DFT results

Crystal; Space group; Case; Theory; Remark; Result; experiment
Cu4TiTe3Se; R3m, no. 160; temperature: 300; Boltzmann equation in PET-MAD, on a structure that the potential relaxed and DFT didn't; -; "coherence fraction κ_C/κ_L at 300 K (MLIP, BTE) 3 %; Γ_4ph/Γ_total of heat-carrying modes (300 K, BTE, ML potential) 14 %; mean free path above which phonons carry half of the heat at 300 K (Boltzmann transport, machine-learned potential) 123.4 nm; lattice thermal conductivity along the a axis at 300 K from the Boltzmann transport equation with a machine learning interatomic potential 4.15 W m⁻¹ K⁻¹; MLIP-based phonon thermal conductivity in the b direction at 300 K from Boltzmann transport theory 4.15 W m⁻¹ K⁻¹; c-axis phonon thermal conductivity κ_ph at T = 300 K (Boltzmann transport equation, MLFF) 4.18 W m⁻¹ K⁻¹"; -
CuScS2; P3m1; -; r²SCAN+rVV10; -; magnetization M 0.00 μB per atom; -
Nb5Ga4; P6_3/mcm, no. 193; -; r2SCAN; -; magnetization M 0.00 μB per atom; -
Cs4CdGe3Cl12; R3m, no. 160; -; r²SCAN+rVV10; -; "density ρ 3.61 g/cm^3; E_coh 3.27 eV/atom"; -
Ca2BiN; Cmcm, no. 63; -; r²SCAN+rVV10; -; "density ρ 5.51 g/cm^3; E_coh 3.84 eV/atom; Fermi-level density of states 0.149 per eV per atom"; -
PtSeS; P2_12_12_1, no. 19; -; r²SCAN+rVV10; -; volume 21.4 Å³ per atom; -
CaMgCu2As2; Pnnm; -; r2SCAN; -; bulk modulus B_0 72 GPa; -
BiBrF2; Aem2, no. 39; -; HSE06; -; calculated band gap 2.56 eV; -
Ge5Sb2Se8; Cm, no. 8; -; rev-vdW-DF2; -; density ρ 5.64 g/cm^3; -
Zr2TiMoSb2; P-4m2, no. 115; -; r2SCAN; -; volume 20.2 Å³ per atom; -
PbSc2Br4Cl4; C2/m, no. 12; -; r²SCAN, of the electrons alone, at long wavelengths; -; "optical anisotropy Δn 0.277; optical index n 1.950"; -
cubic antiperovskite Na3OCl; -; -; r²SCAN+rVV10; -; magnetization M 0.00 μB per atom; -
Cd3BeTe4; P-43m, no. 215; -; HSE06; -; calculated E_g (direct) 2.03 eV; -
Sr2ZnGaS; R3m, no. 160; -; PBEsol; -; resistivity of a square wire of width 8 nm at 300 K 35.7 μΩ cm; -
CsNa(IO3)2; R3; temperature: 300; Boltzmann equation in PET-MAD, on a structure that the potential relaxed and DFT didn't; -; "Tr(κ_L)/3 at 300 K (BTE, ML interatomic potential) 0.77 W m⁻¹ K⁻¹; κ_ph at 300 K along the most thermally conductive direction, from the BTE using a machine learning potential (MLP) 0.86 W m⁻¹ K⁻¹; lattice thermal conductivity along the least conductive direction at 300 K (BTE, machine-learned potential) 0.58 W m⁻¹ K⁻¹; ratio of largest to smallest principal lattice thermal conductivity at 300 K from the phonon Boltzmann equation with a machine-learnt potential 1.47; isotopically pure mean κ_L at 300 K (MLIP, BTE) 0.77 W m⁻¹ K⁻¹; mean ratio of phonon linewidth to phonon frequency at 300 K from the Boltzmann equation with MLIP force constants 6.9 %"; -
LaBr; P6_3/mmc, no. 194; -; r²SCAN+rVV10; -; magnetization M 0.00 μB per atom; -
Rb4Ta3SbO12; R3m, no. 160; -; r2SCAN; -; enthalpy of formation -2.54 eV/atom; -
Ca5Ga2N4; Cmce; -; r2SCAN; -; "middle principal plasma frequency normalised by the highest 0.20; avg. imaginary dielectric constant from band-to-band transitions (800–2500 nm) 1.0; volume-normalized absorption cross-section of a small spherical particle in water, averaged over λ = 700–1350 nm 9.5 μm² per μm³; volume-normalized absorption cross-section of a small spherical particle in water, averaged over λ = 400–700 nm 7.7 μm² per μm³"; -
B1 ScSb; -; wavelength: 633, thickness: 10; r²SCAN+rVV10, for the best-conducting or the mean polarisation; -; energy of the lowest-lying plasmon mode for the most conducting or the mean polarization 15.69 eV; -
FeOs3; P6_3/mmc, no. 194; -; r2SCAN; -; "largest site-resolved magnetic moment 2.16 Bohr magnetons; magnetic polarization J 0.00 T; abs((N_↑ − N_↓)/(N_↑ + N_↓)) at E_F 0.0 %; magnetic energy difference ΔE = E_other − E_FM (lowest-energy other order) -10.8 meV per magnetic atom"; -
CsRbP2H4; Pm; -; HSE06; -; calculated band gap 2.87 eV; -
CuGaSi2As4; P-42c; -; HSE06; -; calculated band gap 0.68 eV; -
NaLaSe2; R-3m; -; a symmetry test for piezoelectricity; -; "max. harvester FoM e31,f²/ε 0.0 GPa; hydrostatic piezoelectric coefficient d_h 0.0 pC/N; maximum shear piezoelectric coefficient 0.0 pC/N; max. thickness-shear k² 0.0 %"; -
RbAu3Te2; P-3m1, no. 164; -; r²SCAN+rVV10; -; "density ρ 8.07 g/cm^3; formation energy with respect to competing phases 60 meV atom⁻¹; E_coh 3.22 eV/atom"; -
CsHgSO4; C2/m, no. 12; -; r²SCAN+rVV10; -; enthalpy of formation -1.57 eV/atom; -
OsSbS; P21/c; -; r2SCAN; -; "smallest principal value of the conduction-band effective mass tensor 0.92 m_0; electron effective mass in the heaviest direction 2.60 m_0; DOS effective mass of electrons m_de 4.12 m_0; vertical energy gap from the conduction band edge to the next band up 0.06 eV; smallest splitting between the lowest and next conduction bands near the conduction band minimum 0.00 eV; minimum eigenvalue of the hole effective-mass tensor 0.63 m_0"; -
LiMgH3; Pnma, no. 62; -; r2SCAN; -; enthalpy of formation -0.32 eV/atom; -
ScOs2Si2; I4/mmm; -; isotropic Eliashberg theory in PBEsol; -; isotropic Migdal–Eliashberg critical temperature 0.4 K; -
YTiGeH; I4/mmm, no. 139; -; r2SCAN; -; calculated band gap 0.00 eV; -
Cs2K8U5O20; I4/m, no. 87; -; r2SCAN; -; electronic dielectric constant 3.65; -
RhTe6Cl3; R-3c, no. 167; -; r²SCAN+D4, averaged at 300 K; -; avg. m_h* 0.66 m_0; -
ilmenite-type LiNbO3; R-3; -; r2SCAN; without LO-TO splitting; highest Γ-point phonon frequency 789 1/cm; highest zone-centre phonon = 738 cm⁻¹ (powder, Raman scattering)